Calculated properties

| crystal | symmetry | case | experiment | method | calculated bandgap energy [eV] |
|---|---|---|---|---|---|
| trigonal zinc hexafluorogermanate | P-31c | - | - | SCAN | 5.2 |
| orthorhombic mercuric oxide | - | -0.8% (010) biaxial strain | unstrained HgO (Pnma): band gap 1.9 eV (powder) | ωB97X | 7.4 |
| monoclinic AsSe$_2$ | C2/m | - | - | HSE06+D3(BJ) | 1.1 |
| Sr2CoO3H | Immm | - | - | DFT (r2SCAN) | 0.0 |
| rhombohedral Pd$_2$AuBi$_4$ | R-3m | - | - | PBEsol+DMFT | 0.0 |
| cubic CaAlBr$_6$ | Fm-3m | - | - | HSEsol | 0.0 |
| rhombohedral La$_6$IrO$_{12}$ | R-3 | (0001) in-plane biaxial strain of +3%, no out-of-plane cell relaxation | - | hybrid DFT (HSE06) | 2.2 |
| ScTiCoZn | P4mm | on the lattice of ScZrCoZn | - | DFT (r2SCAN) | 0.0 |